First-principles data

According to G₀W₀@r2SCAN (with r2SCAN's spin-orbit coupling added), ordered Mg0.5Zn0.5S (I-42d, No. 122) has a calculated lowest direct G₀W₀ quasiparticle gap including SOC of 4.61 eV and a smallest vertical gap minus band gap by single-shot GW including spin-orbit effects of 0.00 eV.
According to optB86b-vdW, Ca7 La1 N3 (P3m1, No. 156) has a ΔHf of -0.73 eV/atom.
At the r2SCAN+rVV10, from the optical spectrum level, Al3 La4 O10 (I4/mmm, No. 139) shows a ħω_p (Drude) of 1.62 eV.
At the DFT-r2SCAN level, holmium arsenate (HoAsO4) (I41/amd, No. 141) shows a cell volume per atom of 12.9 A^3/atom.
At the DFT-r2SCAN level, Fe1 Si3 (100) (P21/m, No. 11) (no spin) shows an E_vac − EF of 4.81 eV.
At the DFT-r2SCAN level, MnCo2Ga3 (P4/mmm) shows a hyperbolic bandwidth of 0.00 eV, a CIELAB chroma of 3, a lightness index L* of 74, a redness (a*) of 0.00, a CIELAB b* of 3 and a lowest plasma energy ħω_p over all polarisations of 3.27 eV.
According to Meep, on r2SCAN, orthorhombic yttrium nickelate has a 365 nm extinction ratio as a wire-grid polarizer of 9.3 dB and a wire-grid polarizer transmittance at 365 nm of 66 %.
At the r2SCAN+rVV10 level, S1 Sb2 Te2 (R-3m, No. 166) shows a magnetic moment of 0.00 μ_B/atom.
According to DFT-r2SCAN, Ca1 Nb2 O4 (010) (Pbcm, No. 57) has a γ_surf of 1.36 J/m2.
At the DFT-HSE06 level, Be1 F6 Lu1 Rb1 (P21/m, No. 11) shows a static dielectric constant κ of 7.1.
At the DFT-r2SCAN level, MgCr4S8 (F-43m) shows a largest local moment of 2.61 μ_B, a μ0M of 0.48 T, a modulus of the electron spin polarization P(EF) of 100 % and an energy gain of the FM state over the most stable alternative spin configuration of 32 meV per magnetic atom.
According to DFT-r2SCAN, α-quartz-type gallium arsenate (P3121, No. 152) has a cell volume per atom of 13.8 A^3/atom. In the lab, it shows a volume of 13.61 Å³/atom (173 K, diffraction).